First-principles data

1. Ga3As2Sb (P3m1), germanium incorporated on the antimony sublattice (Ge_Sb) (site 2 of 2), on 1 of 6 sublattice sites: DFT-PBE substitution energy 0.32 eV
2. ordered Sn0.5Si0.5O2 (Cmmm): HSE06@PBE theoretical band gap 4.04 eV
3. ZrGeTe4 (Cmc21), neutral Zr vacancy, 36-atom cell: DFT-r2SCAN (remark: doubtful) theoretical largest gap near EF 0.277 eV [expt.: undoped ZrGeTe4 (Cmc21): band gap = 0.5 eV (photoresponse onset)]
4. Ti2CN (P4/mmm), zirconium incorporated on the titanium sublattice (Zr_Ti) (next to 4 C and 2 N), on 1 of 16 sublattice sites: DFT-PBE unit cell dimension a 3.055 Å, cell length c 4.309 Å, average distance from the dopant site to its 6 nearest neighbors 2.216 Å, relative variation of the volume per atom 1.983 %
5. InGaSeTe (P3m1), sheet, 2 layers: DFT (LDA) (remark: doubtful) electron affinity 5.10 eV
6. HfTiVN3 (Imm2), (010) slab, film 6.5 angstroms in thickness: DFT-r2SCAN (remark: doubtful) largest on-site spin moment 1.776 μ_B
7. rhombohedral chromium trichloride: DFT (LDA) largest on-site spin moment 3.123 μ_B [expt.: ordered moment = 2.86 μB (for Cr, at 5.5 K, by neutron diffraction, on a single crystal)]
8. InAl2GaAs3Sb (Cm), (010) surface, 10.4 Å film: DFT (LDA) (remark: doubtful: it includes the strain energy of another functional's geometry) specific surface energy 0.73 J m-2